PBE gives tungstia (#221) (-1% axial strain in the [110] direction) a computed energy band gap of 0.59 eV. In experiments on unstrained WO3 (P21/c), the band gap is 2.8 eV (approximate).
PBE0 predicts that fluorite zirconium(IV) oxide (at a pressure of 3 GPa) has a computed energy band gap of 5.84 eV. Experiment gives ZrO2 (cubic fluorite, Fm-3m) at ambient pressure a band gap of 5.8 eV (indirect).
HSE06 predicts that manganese selenophosphate (#148) has a computed energy band gap of 2.15 eV. Measurements on it find an optical gap of 2.27 eV (at an unstated temperature, by optical absorption).
PBE gives CaIn (#221) (-2% axial strain in the [111] direction) a computed energy band gap of 0.00 eV.